Calculated properties

With r²SCAN+D4, we obtain for Cu₂HfI₆ (space group P2₁/c) a formation energy from the elements of -0.65 eV/atom.
With HSEsol, we obtain for CuCd₂₆Se₂₆I (space group F4̄3m) a formation energy from the elements of -0.70 eV/atom.
Calculations on La₃ReO₆Cl₃ (space group P6₃/m) with r²SCAN+rVV10 yield a formation energy from the elements of -3.07 eV/atom.
Calculations on CsLaO₂ (space group P6₃/mmc) with r²SCAN+rVV10 yield a formation energy from the elements of -2.88 eV/atom.
Calculations on Sr₂BeSb₂ (space group Pmmn) with r²SCAN+rVV10 yield a formation energy from the elements of -0.89 eV/atom.
When Ca2V2O7 (P-1) is measured, the formation enthalpy is -3083 kJ/mol (298 K, Kubaschewski's thermochemical tables). With r2SCAN, we obtain for calcium pyrovanadate (Ca₂V₂O₇) (space group P1̄) a formation energy from the elements of -3.02 eV/atom.
With HSE06+D3, we obtain for CaSiAs₂ (space group I4̄2d) a formation energy from the elements of -0.68 eV/atom.
With HSE06+D3, we obtain for Hg₂(BF₄)F₃ (space group R3̄m) a formation energy from the elements of -2.04 eV/atom.
Calculations on Er2NiRhSb2 (space group P-4m2) with r²SCAN+rVV10 yield a formation energy from the elements of -1.03 eV/atom.
With HSE06, we obtain for Ni3(PO4)2 (space group Cmce) a formation energy from the elements of -1.99 eV/atom.
With r²SCAN+rVV10, we obtain for ordered W₀.₈₇₅Mo₀.₁₂₅Se₂ (space group P6̄m2) a formation energy from the elements of -0.63 eV/atom.
With r2SCAN, we obtain for Mg₃NiNb₂O₉ (space group P321) a formation energy from the elements of -2.74 eV/atom.
With r2SCAN, we obtain for ScHf2CN2 (space group P4/nmm) a formation energy from the elements of -1.78 eV/atom.
With r2SCAN, we obtain for TaCrB₂ (space group Cmcm) a formation energy from the elements of -0.65 eV/atom.
Calculations on NaMn₂FeO₆ (space group Pnma) with r²SCAN+U yield a formation energy from the elements of -1.87 eV/atom.
Calculations on BaLa2AlO4N (space group I4/mcm) with r²SCAN+rVV10 yield a formation energy from the elements of -3.02 eV/atom.
Calculations on Pd3Cu2 (space group I4/mmm) with r2SCAN yield a formation energy from the elements of -0.09 eV/atom.
With r2SCAN, we obtain for ReAlSi (space group I4₁/amd) a formation energy from the elements of -0.47 eV/atom.
With HSE06, we obtain for Ca2Gd3Bi3TeO13 (space group C2/m) a formation energy from the elements of -2.31 eV/atom.
Calculations on LuBi₂Cu₃O₃Se₃ (space group Pmmn) with r2SCAN yield a formation energy from the elements of -1.18 eV/atom.
With r²SCAN+rVV10, we obtain for RbInAsTe (space group Cmcm) a formation energy from the elements of -0.62 eV/atom.
Calculations on V₂₄CuB₃₅ (space group Amm2) (NSP calculation) with r2SCAN yield a formation energy from the elements of -0.80 eV/atom.
With LDA, we obtain for InAlO3 (space group Pnma) a formation energy from the elements of -2.62 eV/atom.
Calculations on Hf₃S (space group Cmcm) with r2SCAN yield a formation energy from the elements of -0.78 eV/atom.